Computed values

HSE06+D3 predicts that In3AlSe4 (space group Cm) (0% unlike-species pairs, P1 ordering) (remark: doubtful: a label or description may not fit the structure that was computed) has a calculated band gap of 1.53 eV.
EV93 gives Pb2TiBaO6 (space group F-43m) a calculated band gap of 1.94 eV.
HSEsol predicts that La3TiSb5 (space group P63/mcm) has a calculated band gap of 0.00 eV.
HSE06 gives Tl4CdHgSi2S8 (space group P-42m) a calculated band gap of 1.75 eV.
HSE06 predicts that AuH (space group P63mc) has a calculated band gap of 0.00 eV.
HSE06 gives LuCsTe2 (space group P6_3/mmc) a calculated band gap of 2.08 eV.
HSE06 predicts that Ga5P4Sb (space group R3m) (cell parameters taken from Al5P4Sb) has a calculated band gap of 0.59 eV.
HSE06 predicts that Nb6Mg3O11 (space group P-3m1) (-0.75% isotropic strain within the (10-10) plane) has a calculated band gap of 1.18 eV.
MN12-SX predicts that Y2H2FBr3 (space group P3m1) (on the lattice of Sc2H2FBr3) has a calculated band gap of 4.38 eV.
PBEsol predicts that Pd3Cu2AuPt2 (space group C2/m) (uniaxial [010] strain of +2.4%) has a calculated band gap of 0.00 eV.
r2SCAN gives Zr2N2Te (space group Immm) a calculated band gap of 0.69 eV.
PBEsol predicts that Zr4Pt2NiPd (space group Pm) (+0.8% biaxial strain in the (001) plane) has a calculated band gap of 0.00 eV.
GAM gives Mo5Cr4Nb (space group P4/mmm) a calculated band gap of 0.00 eV.
TM gives BiNiBa4O8 (space group Cmmm) a calculated band gap of 0.00 eV.
DD-RSH-CAM predicts that TiSn2O4 (space group P4_2/mbc) has a calculated band gap of 2.25 eV. Experimentally, it has a band gap of 1.5 eV (powder, surface photovoltage spectroscopy).
HSE06 predicts that LiGeNO (space group Pmmn) (on the lattice of LiSnNO) has a calculated band gap of 1.86 eV.
HISS+SOC predicts that C6H5BrN2 (space group P-1) (at 4 GPa) has a calculated band gap of 3.10 eV.
HSE06 predicts that VSnS2Se2 (space group C2/m) has a calculated band gap of 0.00 eV.
HSE06+D3 gives CH3F2NOS (space group P-1) (-2% isotropic strain within the (100) plane) a calculated band gap of 6.97 eV.
PBEsol predicts that Zn3HgS4 (space group P-43m) (P-42m configuration) has a calculated band gap of 1.25 eV.
RS-DDH gives Zn3Mg3S2Se4 (space group P3m1) a calculated band gap of 3.05 eV.
r²SCAN+D3(BJ) gives Ga2In4Se5S (space group P3m1) (uniaxial [1-100] strain of +2.4%) a calculated band gap of 0.69 eV.
SOGGA11-X gives LiNaFr2S2 (space group P-4m2) a calculated band gap of 4.93 eV.
HSE06 predicts that CaIn5O8 (space group F-43m) (at 10 GPa) has a calculated band gap of 0.00 eV.